LiMgAsO4 (space group I-4)
functional: r2SCAN
V/N: 13.0 Å3/atom

NbYSe4 (space group I41/a, #88), at 4 GPa
functional: SevenNet-l3i5 (machine-learned potential)
remark: doubtful: it relaxed to a cell whose proportions differ from the given one's by over 8%
V/N: 23.7 Å3/atom

Sn2CuNi (space group P21/m, #11)
functional: r2SCAN
V/N: 17.1 Å3/atom

SnC (space group P63mc, #186), uniaxial strain ∥ [11-20]: +1.6%
functional: PBEsol
V/N: 16.0 Å3/atom

3R-Lu2CCl2
functional: rev-vdW-DF2
V/N: 20.1 Å3/atom

Ti2CoNiSi2 (space group R3m), +3% biaxial strain in the (0001) plane
functional: r2SCAN
V/N: 14.9 Å3/atom

Al6Ru5 (space group Immm, #71)
functional: r2SCAN
V/N: 14.2 Å3/atom

ZnCd5S2Te4 (space group Cm, #8)
functional: PET-OMat-S (machine-learned potential)
V/N: 31.5 Å3/atom

Ag2AsOF5 (space group Imm2, #44), -2% biaxial strain parallel to (001)
functional: SevenNet-l3i5 (machine-learned potential)
V/N: 18.0 Å3/atom

CaCoF5 (space group C2/m), -3% biaxial strain in the (001) plane
functional: MACE-MPA-0 (machine-learned potential)
V/N: 14.8 Å3/atom

MgSiAsP (space group Cc, #9), P1 site ordering, fraction of unlike pairs = 67%
functional: SCAN
V/N: 21.9 Å3/atom

ordered La2PtPdAs1.5P0.5 (space group C2, #5), -1% biaxial strain parallel to (001)
functional: r2SCAN
V/N: 21.9 Å3/atom

C8H18N2Te4 (space group C2/m, #12)
functional: CHGNet 0.3.0+D3(BJ) (machine-learned potential)
remark: doubtful: it relaxed to a cell whose proportions differ from the given one's by over 8%
V/N: 11.7 Å3/atom

Sc3Pt2Ga (space group Immm), +0.5% biaxial strain in the (010) plane
functional: r2SCAN
V/N: 18.9 Å3/atom

monoclinic BiBaO3 (space group C2/m, #12), uniaxial strain ∥ [001]: +3%
functional: WC
V/N: 17.0 Å3/atom
expt.: unstrained BiBaO3 (C2/m): volume = 16.35 Å³/atom (diffraction)

HgSe (space group P63/mmc, #194)
functional: r2SCAN
V/N: 29.4 Å3/atom
expt.: HgSe (F-43m): volume = 27.98 Å³/atom (diffraction)